DFT results

Compound & Symmetry & Functional & Cell volume per atom [Å³ per atom] & expt. \\
\hline
CaS & #194 & r2SCAN & 23.5 & CaS (Fm-3m): volume 23.03 Å³/atom (diffraction) \\
Zn2Hg2SeTe3 & #25 & Stillinger-Weber (force field) & 29.4 & - \\
BaZrSe3 & #221 & WC & 28.1 & - \\
ZrTi2Te6 & #162 & rev-vdW-DF2 & 28.9 & - \\